r²SCAN predicts that hexagonal titanium (Ti) [P6/mmm, hexagonal] has a bulk modulus of 106 GPa. Experimentally, Ti (P6/mmm) has a bulk modulus of 107 GPa (equation of state from high pressure-temperature diffraction).